First-principles data

compound  space group  theory  result  experiment
Rb4(O2)3  Fdd2  r²SCAN  saturation magnetization 0.12 T; spin polarization at E<sub>F</sub> -100 %  -
AgMgPdF<sub>6</sub>  C2/c  r²SCAN  saturation magnetization 0.093 T  -
VWO<sub>4</sub>  Cmcm  r2SCAN+U  saturation magnetization 0.53 T  -
BiCu<sub>2</sub>NpO<sub>2</sub>S<sub>2</sub>  P4mm  r²SCAN  saturation magnetization 0.36 T  -
MnCr<sub>3</sub>P<sub>6</sub>Te<sub>2</sub>O<sub>24</sub>  P1  r2SCAN+U  saturation magnetization 0.18 T  -
Cs<sub>2</sub>BaPu<sub>3</sub>O<sub>12</sub>  P-1  r²SCAN  saturation magnetization 0.071 T  -
Li<sub>2</sub>UNpN<sub>4</sub>  I-4m2  r²SCAN  saturation magnetization 0.33 T  -
Ba<sub>3</sub>AsS  P2<sub>1</sub>/m  r2SCAN+rVV10  saturation magnetization 0.001 T; spin polarization at E<sub>F</sub> 2 %  -
daubréelite (iron thiochromite)  -  r²SCAN  saturation magnetization 0.19 T  net moment = 0.269 μB/atom (at 4.2 K, by magnetometry, on a single crystal)
Cu<sub>2</sub>RhTeO<sub>6</sub>  P-1  r²SCAN  saturation magnetization 0.095 T  -
Ba<sub>2</sub>YbTaO<sub>6</sub>  R-3  r²SCAN  saturation magnetization 0.079 T  -
UFe5Si3  No. 123  r²SCAN  saturation magnetization 0.80 T; spin polarization at E<sub>F</sub> -29 %  -